Simulation summary

ordered ZnS0.5Te0.5 (R3m), -1.5% uniaxial strain along [0001], other dimensions held by PBEsol → electron effective mass 0.12 m_e
ZnTe (F-43m) by PBEsol → electron effective mass 0.09 m_e [experiment: electron mass = 0.13 m_e]